| Crystal | Space group | Theory | Net magnetic moment [μB per atom] | experiment |
|---|---|---|---|---|
| ZrTiAs | I4/mmm | OFR2 | 0.0 | - |
| Li4ScF7 | F-43m | DFT-r2SCAN | 0.0 | - |
| Co2Si3 | Pcca | DFT-r2SCAN | 0.0 | - |
| Cs2LiSbCl6 | Fm-3m | DFT-r2SCAN | 0.0 | - |
| Sc3Co2Al9 | Immm | DFT-r2SCAN | 0.0 | - |
| delafossite YCuO2 | R-3m | DFT-r2SCAN | 0.0 | - |
| HfMn2 | P6_3/mmc | DFT-r2SCAN | 0.0 | - |
| PbMgGa2N4 | I-42m | DFT-r2SCAN | 0.0 | - |
| CsCl-type CaHg | Pm-3m | revTPSS | 0.0 | - |
| K2Li3GaO4 | Ibam | DFT-r2SCAN | 0.0 | - |
| MnCoB3 | Cmcm | DFT-r2SCAN | 0.0 | - |
| Mn2CoGe | Imm2 | DFT-r2SCAN | 0.0 | Mn2CoGe (F-43m): saturation moment per atom = 0.7475 μB (polycrystal, 5 K, SQUID) |
| AgCu2SbTe4 | I-42m | r2SCAN+rVV10 | 0.0 | - |
| Ba2Sc2O5 | Pbam | r2SCANh | 0.0 | - |
| AlCrSbO6 | P4_2nm | DFT-r2SCAN | 0.0 | - |
| cubic LaTiO3 | Pm-3m | DFT-r2SCAN | 0.0 | LaTiO3 (phase not stated): saturation moment per atom = 0.0014 μB (4.2 K, weak ferromagnet) |
| Zr3Co2Zn | P4/mmm | DFT-r2SCAN | 0.0 | - |
| Cu2GaS3 | Cc | r2SCAN+rVV10 | 0.0 | - |
| ordered Mg0.25Zn0.75O | Cm | DFT-HSE06 | 0.0 | - |
| rhombohedral BaTiO3 | R3m | DFT-r2SCAN | 0.0 | - |
| Ca2OI2 | Ibam | r2SCAN+rVV10 | 0.0 | - |
| GaAsO4 | C222_1 | DFT-r2SCAN | 0.0 | - |
| Zr3Fe4Ge4 | Immm | DFT-r2SCAN | 0.0 | - |
| La3Ga3Al2SnO14 | P321 | DFT-r2SCAN | 0.0 | - |